At the vdW-DF2 level, Ca2RhF8 [C2/m, #12] shows a density of states within about 0.4 eV of the Fermi level of 0.335 states/eV per atom, a spin polarisation near the Fermi level of -71.47 % and a largest spin moment on one atom of 0.619 μB.
At the r2SCAN+D3(BJ) level, Sr2Rh4InAs3 [P-4m2] shows a density of states within about 0.4 eV of the Fermi level of 0.545 states/eV per atom.
At the PBEsol level, V(Ru)^× in Mo2RuAl5 [P4/mmm, #123] (32-site supercell) shows a density of states within about 0.4 eV of the Fermi level of 0.662 states/eV per atom.
According to PBEsol, V(Ga)^× (next to 4 Au and 6 Cu) in Au3Cu7Ga4 [P-1, #2] (28-site supercell) has a density of states within about 0.4 eV of the Fermi level of 0.313 states/eV per atom.
At the r2SCAN level, Ti(Ta) (site 2 of 3) in Ta3Nb2VC6 [P3m1, #156] (1/12 substitution) (remark: doubtful: the cells may differ in a second way, such as a distortion that only some of them made, so their differences needn't come from the stated change) shows a density of states within about 0.4 eV of the Fermi level of 0.352 states/eV per atom.
At the r2SCAN level, Sc substituting for Y in CrB-type YSi [Cmcm] (1 in 16) shows a density of states within about 0.4 eV of the Fermi level of 0.492 states/eV per atom.
According to PBEsol, Hg(In) in Pd2ZnIn [P4/mmm, #123] (1/8 substitution) has a density of states within about 0.4 eV of the Fermi level of 0.372 states/eV per atom.
At the r2SCAN+D3(BJ) level, LaY2Cu2Al7 [C2/m, #12] shows a density of states within about 0.4 eV of the Fermi level of 0.375 states/eV per atom.
At the r2SCAN-L level, Mg2Hf2Pt3 [R3m, #160] shows a density of states within about 0.4 eV of the Fermi level of 0.373 states/eV per atom.
At the r2SCAN level, La4Zn3Si5 [P-6m2, #187] shows a density of states within about 0.4 eV of the Fermi level of 0.435 states/eV per atom.
At the PBEsol level, V(Ta)^× (site 1 of 3) in Ta5WMo6 [Immm, #71] (24-site supercell) shows a density of states within about 0.4 eV of the Fermi level of 0.723 states/eV per atom.
According to TM, HfZr5N5 [P-1, #2] has a density of states within about 0.4 eV of the Fermi level of 0.383 states/eV per atom.
According to GAM, V(Ni)^× (next to 12 Ni) in CoNi7 [Fm-3m, #225] (32-site supercell) has a density of states within about 0.4 eV of the Fermi level of 1.417 states/eV per atom, a spin polarisation near the Fermi level of -78.80 %, a net spin moment of the cell of 25.81 μB and a largest spin moment on one atom of 1.905 μB.
According to OFR2, AgIn4Bi [Pm, #6] has a density of states within about 0.4 eV of the Fermi level of 0.420 states/eV per atom.
At the HSE06 level, Br(N) in delta1-molybdenum mononitride (3.7% Br doping) shows a density of states within about 0.4 eV of the Fermi level of 0.448 states/eV per atom.
According to r2SCAN, UPdIn [P31m] has a density of states within about 0.4 eV of the Fermi level of 1.138 states/eV per atom, a spin polarisation near the Fermi level of 53.44 % and a largest spin moment on one atom of 2.486 μB. Experimentally, UPdIn (P-62m) has an ordered moment of 1.5 μB (for U).